DFT (PBE) gives a neutral Te-on-Bi antisite defect in a sheet of BiSbTe₃ (20-atom simulation cell) a work function of 4.59 eV.

PBE+D4 predicts that the (11-20) surface of LiInAsCl (R3m) (8.4 Å film) has an ionization energy of 5.18 eV.

PET-MAD-S 1.6 (machine-learned potential) gives ThRu₃B₂ (P6/mmm, No. 191) an elastic constant C44 of 95.25 GPa, a Poisson's ratio (Hill average) of 0.281, a longitudinal speed of sound in a polycrystal of 5.748 km/s, a transverse speed of sound in a polycrystal of 3.173 km/s and an elastic Debye temperature of 441.8 K.

DFT (PBEsol) predicts that Cs₂Mn₃S₄ (Ibam, No. 72) (remark: not the ground state) has a lattice constant a of 5.987 Å, a lattice constant b of 11.45 Å and a lattice constant c of 13.80 Å. In experiments on it, a = 5.94, b = 11.49, c = 14.169 Å (diffraction, on the paper's own axes).